First-principles data

trigonal BaSi2 (space group P-3m1)
functional: DFT (LDA)
volume: 24 Å³ per atom
measured: volume 25.20 Å³/atom (diffraction)